Simulation summary

compound, symmetry, case, functional, remark, result, expt.
monoclinic Ge3Hf3N8, Pm, -, PBE+rVV10L, doubtful, mh* (harmonic average over directions) 1.361 m_0, -
trigonal ordered In0.5Ga0.5N, P3m1, -, GLLB-SC, -, calculated lowest direct band-gap energy E_dir 0.854 eV, "In0.5Ga0.5N (alloy, wurtzite, P63mc): band gap = 1.75 eV (film, 295 K, optical absorption)"
ZrHfPtSe6, R3, -, PBE, -, electron effective mass m* 0.65 m_0, -
monoclinic Al2Ga2P3As, Pm, -, HSE06@PBE, -, calculated lowest direct band-gap energy E_dir 2.136 eV, -
Ge2PBr, -, "2D form, in-plane εxx = εyy = +1%", LDA, -, electron affinity 4.7 eV, -
orthorhombic Ta2NbSi6, C222, +3% (001) biaxial strain, LDA, -, "near-Fermi-level density of states (DOS, window half-width ≈ 0.2 eV) 0.348 states/eV per atom", -
orthorhombic TiSi, Cmmm, relaxed from orthorhombic Amm2, PBE, -, "near-Fermi-level density of states (DOS, window half-width ≈ 0.2 eV) 0.539 states/eV per atom", -
PtPdS4, -, "sheet, -3% biaxial strain in its plane", PBEsol, doubtful, mh* (harmonic average over directions) 2.189 m_0, -